AlGeY2 (Amm2) by r2SCAN meta-GGA -> K0 77 GPa
Cs3K (P63/mmc) by r2SCAN+rVV10 -> K0 2 GPa
AlC3Ti4 (P6_3/mmc) by DFT (PBEsol) -> K0 184 GPa
Co2Ge2U (C2/m) by r2SCAN meta-GGA -> K0 128 GPa
Co8Rh15S32Ti (R3m) by r2SCAN meta-GGA -> K0 106 GPa
BLuNi4 (P6/mmm) by r2SCAN meta-GGA -> K0 183 GPa
AlCNb2 MAX phase by r2SCAN meta-GGA -> K0 185 GPa; vs observed: bulk modulus = 208 GPa (powder, synchrotron X-ray diffraction in diamond-anvil cell)
Cu2Al2TeSe3 (C2) by r2SCAN+rVV10 -> K0 70 GPa
Cu3Sb4V2 (P6_3/mmc) by r2SCAN meta-GGA -> K0 97 GPa
TlCaF3 (R3m) by r2SCAN meta-GGA -> K0 49 GPa
alpha-manganese(II) orthogermanate by r2SCAN meta-GGA -> K0 122 GPa; vs observed: bulk modulus = 123 GPa (olivine, powder, 300 K, high-pressure synchrotron x-ray diffraction)
ScSn6Te8 (R-3) by r2SCAN+rVV10 -> K0 22 GPa
KLiO2Zn (C2/m) by r2SCAN meta-GGA -> K0 68 GPa
Al35As36Ge (P-3m1) by r2SCAN meta-GGA -> K0 92 GPa
NiRhSb6 (C2/m) by r2SCAN+rVV10 -> K0 91 GPa
HfNTi3 (C2/m) by r2SCAN meta-GGA -> K0 150 GPa
Mg3S4Zn (P-43m) by r2SCAN+rVV10 -> K0 65 GPa
Al3BaPd2 (Cmcm) by r2SCAN+rVV10 -> K0 91 GPa
SrAlSiH (P3m1) by r2SCAN meta-GGA -> K0 56 GPa
NaAsF6 (sodium hexafluoroarsenate(V)) (R-3) by r2SCAN+rVV10 -> K0 20 GPa
TlCa2Cl5 (Cmcm) by r2SCAN+rVV10 -> K0 22 GPa
Ni4Nb2O9 (Pbcn) by DFT (PBEsol) -> K0 183 GPa
SnTi6Zn (Pm-3) by r2SCAN meta-GGA -> K0 112 GPa
Na2NiO4Si (Pc) by r2SCAN+U -> K0 85 GPa